Calculated properties

Formula & Symmetry & Case & experimental value & Method & Remark & Result \\
\hline
rock-salt PbSe & No. 225 & - & band gap = 0.26 eV (NaCl type, at L) & PBE & - & calculated band-gap energy 0.4 eV \\
HfAl$_{2}$PbO$_{6}$ & No. 123 & - & - & PBE & - & ΔH$_{f}$ -2.5 eV/atom \\
InZn$_{2}$Sc$_{3}$O$_{8}$ & No. 8 & - & - & PBE & - & V/N 13 Å3/atom \\
NbBiO$_{4}$ & No. 65 & - & NbBiO4 (P-1): volume = 13.55 Å³/atom (diffraction) & PBEsol & - & V/N 14 Å3/atom \\
NiFe & P4/nmm & +1% biaxial strain in the (110) plane & - & vdW-DF & - & calculated band-gap energy 0.0 eV \\
Si$_{5}$CGe$_{4}$ & No. 160 & uniaxial strain ∥ [0001]: +2% & - & MS2 & - & calculated band-gap energy 0.0 eV \\
Ca2Hg3Ge & R-3m & - & - & PET-OMat-S (machine-learned potential) & - & V/N 25 Å3/atom \\
argutite (GeO$_{2}$) & - & - & band gap = 4.68 eV (rutile) & HSEsol & - & calculated minimum direct energy gap 3.041 eV \\
CuSr$_{2}$O$_{2}$I$_{2}$ & No. 139 & - & - & LDA & doubtful & density of states within about 0.2 eV of the Fermi energy 0.145 states/eV per atom \\
KSc3VP4 & P-43m & -1.2% biaxial strain in the (001) plane & - & PBEsol & - & density of states within about 0.2 eV of the Fermi energy 1.076 states/eV per atom; elastic strain energy 1.275 meV per atom; average of the two in-plane principal stresses (tension taken as positive) -0.735 GPa \\
SeS & P1 & P1 order with 67% unlike pairs & - & optB86b-vdW & doubtful: it includes the strain energy of another functional's geometry & relative energy taking the C2 atomic ordering with 100% unlike-species pairs as zero -10.73 meV per atom \\
Al$_{5}$CuNbTi & No. 123 & +1% biaxial strain parallel to (001) & - & r2SCAN & - & perpendicular strain ε$_{⊥}$ along the (001) normal -0.607 % \\
Ga$_{2}$CS & No. 156 & - & - & PET-MAD-S 1.6 (machine-learned potential) & - & incompressibility 93 GPa \\
ZnHgSeTe & No. 156 & +1.5% biaxial strain parallel to (11$\bar{2}$0) & - & Stillinger-Weber (force field) & - & V/N 29 Å3/atom \\
Sn$_{2}$Cu$_{5}$Ag & No. 6 & uniaxial strain ∥ [001]: +0.8% & - & SevenNet-0 (machine-learned potential) & - & elastic strain energy 0.155 meV per atom; uniaxial tensile stress (negative in compression) 0.400 GPa \\
zinc-blende SrO & No. 216 & - & - & TPSS & - & energy relative to the rock-salt phase 168.8 meV per atom \\
Mg$_{2}$RbCsI$_{6}$ & No. 187 & - & - & PET-MAD-S 1.6+D3(BJ) (machine-learned potential) & - & incompressibility 17 GPa \\
VTiO$_{4}$ & No. 113 & uniaxial strain ∥ [001]: -2% & - & PBEsol & - & unit-cell parameter a 4.587 Å; c-axis length 5.648 Å; mass density 4.550 g/cm3; average distance from each atom to its closest neighbor 1.887 Å; minimum first-shell distance around V 1.866 Å; maximum first-shell bond length around vanadium 1.941 Å \\
SnSrO$_{3}$ & No. 74 & biaxially strained by +1.5% in the (001) plane, cell otherwise fixed & - & PBE & - & average distance from each atom to its closest neighbor 2.187 Å; minimum first-shell distance around Sn 2.097 Å; maximum first-shell bond length around tin 2.112 Å \\
gamma-CuTi & No. 129 & at 6 GPa & - & EAM (force field) & - & wavenumber of the lowest-lying optical phonon at the Brillouin zone centre (negative if imaginary) 180.5 cm-1 \\
ReSSe & No. 44 & - & - & r2SCAN & - & net spin moment 0.1 μB per atom \\
SnZn$_{2}$GeO$_{6}$ & No. 146 & - & - & LDA & doubtful & hole conductivity effective mass (directional harmonic mean) 2.830 m_0 \\
CdB$_{2}$TiO$_{6}$ & No. 148 & - & - & MACE-MPA-0 (machine-learned potential) & - & Hill shear modulus 59.27 GPa; polycrystalline Young's modulus (Hill) 154.0 GPa; elastic constant C$_{11}$ 291.2 GPa; elastic constant C$_{12}$ 109.1 GPa; elastic constant C$_{13}$ 76.15 GPa; elastic constant C$_{33}$ 138.6 GPa \\
CuPb$_{2}$TeO$_{6}$ & No. 87 & +2% biaxial strain parallel to (001) & - & HSE06 & - & maximum local spin moment 0.782 μB \\